Q: What does GGA-PBEsol give for Zr3TiO8 in P-4m2 (at 5 GPa)?
A: The calculated direct band gap is 2.401 eV.

Task: estimate the GGA-PBE result for delafossite CuTaN2 in R-3m (+1.6% biaxial strain in the (10-10) plane).
Answer: calculated direct band gap 0.797 eV

Experimentally, unstrained AsGa (zincblende, F-43m) has a band gap of 1.43 eV.
Task: estimate the PBEsol+D3 result for wurtzite AsGa (+3% biaxial strain in the (0001) plane, other dimensions held) (remark: doubtful: the gap is so narrow that the bands may be crossed or inverted).
Answer: calculated direct band gap 0.136 eV

Measurements on BaO3Zr (Pm-3m) find a smallest direct gap of 5.3 eV (cubic perovskite, Gamma-Gamma).
Task: estimate the revPBE result for cubic perovskite BaO3Zr.
Answer: calculated direct band gap 3.354 eV

Q: What does r2SCAN+D4 give for In3Ga2P3As2 in R3m (at 3 GPa)?
A: The calculated direct band gap is 0.709 eV.

When MgO2Zn (alloy, P63mc) is measured, the band gap is 4.5 eV (film).
Q: What does GGA-PBE give for MgO2Zn in R3m, No. 160 (-3% biaxial strain in the (0001) plane)?
A: The calculated direct band gap is 1.655 eV.

Task: estimate the B3LYP result for AuNbO7Se2 in Cmcm, No. 63 (on the lattice of AgSe2NbO7).
Answer: calculated direct band gap 2.232 eV

Task: estimate the HSE result for a two-dimensional (2D) nanosheet of Cl2HfP2Zr.
Answer: calculated direct band gap 2.930 eV

Task: estimate the GGA-PBEsol result for a two-dimensional (2D) nanosheet of Hf4S5Se3 (-2.4% biaxial strain in its plane).
Answer: calculated direct band gap 0.264 eV

Task: estimate the PBE0@PBE result for Ge3O6S in Cmcm, No. 63 (at 4 GPa).
Answer: calculated direct band gap 4.675 eV

Q: What does WC give for Mg2O3Zn in P-3m1, No. 164 (-1% uniaxial strain along [0001])?
A: The calculated direct band gap is 3.232 eV.

Task: estimate the GGA-PBEsol result for LiNbO2 in P63/mmc (-0.5% biaxial strain in the (11-20) plane).
Answer: calculated direct band gap 1.618 eV

In experiments on unstrained CdTe (cubic, F-43m), the band gap is 1.44 eV (direct).
Q: What does RPBE give for cinnabar-type CdTe in P3121 (+1.5% biaxial strain in the (10-10) plane) (remark: doubtful: the gap is so narrow that the bands may be crossed or inverted)?
A: The calculated direct band gap is 0.216 eV.

Task: estimate the GGA-PBEsol result for InAl3P2As2 in Pmm2 (-1.5% biaxial strain in the (010) plane).
Answer: calculated direct band gap 1.056 eV

Task: estimate the r2SCAN+rVV10 result for Cd2O4Sn in Pbam, No. 55.
Answer: calculated direct band gap 0.901 eV

Task: estimate the HSE06@PBE result for HfSSe in C2/m (+2.4% shear strain between [010] and [100]).
Answer: calculated direct band gap 1.187 eV

Task: estimate the GFN1-xTB (tight binding) result for SnSi5C6 in Cm.
Answer: calculated direct band gap 2.970 eV

When unstrained CdGa2O4 (Fd-3m) is measured, the band gap is 3.5 eV (powder, diffuse reflectance).
Q: What does HSE06@PBE give for CdGa2O4 in R3m, No. 160 (+1.5% shear strain between [1-100] and [0001])?
A: The calculated direct band gap is 3.076 eV.

Task: estimate the PBE0@PBE result for HfO8Si2Sn in I-4m2, No. 119 (-1.5% biaxial strain in the (001) plane, other dimensions held).
Answer: calculated direct band gap 5.885 eV

Q: What does PBE0 give for berthierite (FeSb2S4) in Pnma (-2.4% uniaxial strain along [100]) (remark: doubtful)?
A: The calculated direct band gap is 2.650 eV.

Task: estimate the r²SCAN result for O4SiSn in P21/c, No. 14.
Answer: calculated direct band gap 2.506 eV

Q: What does AM05 give for Rb2HgF4 in I4/mmm (at 1.5 GPa)?
A: The calculated direct band gap is 3.724 eV.

Q: What does GGA-PBE give for Sn3GeSi2N8 in Pm (-2.25% biaxial strain in the (001) plane, other dimensions held)?
A: The calculated direct band gap is 1.153 eV.

Q: What does DFT-LDA give for ZnC6 in P6/mmm (remark: doubtful: the gap is so narrow that the bands may be crossed or inverted)?
A: The calculated direct band gap is 0.046 eV.